First-principles data

r2SCAN run on AuCu2GaS4 (#121), ε_biax = +2% in the (001) plane, all other strains zero finished: calculated band gap = 0.0 eV
rMGGAC run on La3O (R-3c) finished: calculated band gap = 0.0 eV
mTASK run on Ti2Ag (#65) finished: calculated band gap = 0.0 eV
HSE06 run on Ag2HgSiSe2Te2 (#6), uniaxially strained by -3.6% along [001] finished: calculated band gap = 0.5 eV
r2SCAN run on TlAlF6 (#148) finished: calculated band gap = 3.9 eV
vdW-DF2 run on β-divanadium pentoxide, uniaxially strained by +3% along [010] finished: calculated band gap = 1.3 eV; vs expt.: unstrained V2O5 (layered bulk V2O5, Pmmn): optical gap 2.35 eV (optical measurement from earlier literature)
SOGGA run on NiSeTe (P213) finished: calculated band gap = 0.0 eV
PBEsol run on LuSbO4 (#14) finished: calculated band gap = 2.4 eV
vdW-DF-cx run on Al2PAs (#31), uniaxially strained by +1.2% along [010] finished: calculated band gap = 1.6 eV
PBEsol run on In7N3Sb2As2 (#1), at p = 2 GPa finished: calculated band gap = 0.0 eV
HSE06 run on AgIrCu2Al2 (#42), constrained to the RuIrCu2Al2 lattice finished: calculated band gap = 0.0 eV
r2SCAN run on V2TiZr2N5 (#160), uniaxially strained by -1.5% along [0001] finished: calculated band gap = 0.0 eV